Simulation summary

Ag₈Cd₁₆Al₇SbS₃₂ (I-42m) by r2SCANh -> mean atomic volume 23.6 A^3/atom
Li₂Pb₂S₃ (C2/m) by r2SCAN+rVV10 -> net magnetic moment μ 0.00 Bohr magnetons per atom
TiCu₆Zn (C2/m) by r2SCAN+rVV10 -> formation enthalpy -0.08 eV per atom
Sr₅CaO₆ (131) (C2/m) by r2SCAN -> H₂ adsorption energy ΔE_ads in the molecular state from r2SCAN -0.08 eV
K₂SnTe₅ (I4/mcm) by an optimally tuned hybrid (PBE-based, with a spin-orbit correction) -> theoretical optimally tuned hybrid-functional separation between the lowest direct gap and the fundamental gap 0.04 eV
Nd₃Ru₂B₂N₃ (I4/mmm) by r2SCAN -> ρ_calc 8.16 g/cc, E_compound − E_competing phases -4 meV per atom, density of states at the Fermi level 0.36 per eV per atom
SnTe₃O₈ (Ia-3) by HSE06 -> theoretical energy band gap 4.65 eV
12R-Rb₂LiFeF₆ by r2SCAN+U -> mean atomic volume 14.2 A^3/atom [observed: volume 14.37 Å³/atom (diffraction)]
Zr3TaSe8 (P-3m1) by r2SCAN+D4 -> formation enthalpy -1.39 eV per atom
ScNbNi₂Sn₂ (R3m) by r2SCAN+rVV10 -> modulus of rigidity 80 GPa, Young's modulus 199 GPa
HfSi (hafnium monosilicide) (Cmcm) by r2SCAN -> ρ_calc 10.17 g/cc, E_compound − E_competing phases -81 meV per atom, cohesive energy (E_coh) 6.37 eV per atom, density of states at the Fermi level 0.22 per eV per atom [observed: HfSi (Pnma): density 10.28 g/cm³ (X-ray)]
PdB₂O₄ (I-42d) by r2SCAN -> modulus of rigidity 119 GPa, Young's modulus 299 GPa